Computed values

Formula  Symmetry  Case  Theory  Remark  Result  measured
hexagonal InTe  P$\bar{6}$m2, No. 187  -  PET-MAD-S 1.6+D3(BJ) (machine-learned potential)  -  K$_{0}$ 26 GPa  InTe (I4/mcm): bulk modulus = 28.7 GPa (high-pressure diffraction)
orthorhombic BaSrCoNiO$_{5}$  Pmmm, No. 47  at 8 GPa  PBE  -  d$_{max}$ from Ba to its first coordination shell 2.744 Å; volumetric change -5.820 %  -
HfWSiC  Pmmm  -  PBE  doubtful  mean carrier speed at the Fermi energy 5.015 10⁵ m/s  -
TiO2(B)  C2/m  -  PBEsol  -  Debye temperature Θ$_{D}$ from the average sound velocity 608.7 K  TiO2 (rutile, P42/mnm): Debye temperature = 778.1 K (298 K, from elastic constants, Hill average of single-crystal elastic constants, resonance)